First-principles data

According to GGA-PBE, CaB6 (Pm-3m) has a lattice constant a of 4.147 Å. Experiment gives it a = 4.16 Å (CaB6 type). At the r²SCANh level, chalcopyrite AgGaSe2 shows an elastic constant C33 of 68.2 GPa, an elastic constant C44 of 21.7 GPa and an elastic constant C66 of 27.4 GPa. As measured, it has a C33 of 70.7 GPa (inelastic neutron scattering), a C44 of 21.2 GPa (inelastic neutron scattering) and a C66 of 24.7 GPa (inelastic neutron scattering). According to r²SCAN+D3, calcite (CaCO3) has a volume of 12.1 Å³/atom. Measurements on it find a volume of 12.27 Å³/atom (diffraction). At the revPBE level, hexagonal La2O3 (P-3m1) shows an isotropic shear modulus of 31.8 GPa, an isotropic Young's modulus of 86.8 GPa, an isotropic Poisson's ratio of 0.365, an elastic constant C11 of 186 GPa, an elastic constant C12 of 110 GPa and an elastic constant C13 of 72.3 GPa. At the GGA-PBE level, wurtzite BeO (P63mc, #186) (remark: without LO-TO splitting) shows a highest zone-center phonon of 860 cm-1. Experimentally, it has a highest zone-centre phonon of 1097 cm⁻¹ (bromellite, Raman). According to r²SCANh, AuSe (C2/m, #12) has a calculated least direct gap of 1.76 eV. At the B3LYP level, cubic BaZrO3 (at the r2SCAN geometry) shows a calculated band gap of 5.08 eV. As measured, it has a band gap of 5.3 eV (cubic perovskite). According to optB88-vdW, Ti2GaN (P63/mmc) has a formation energy of -1.31 eV/atom.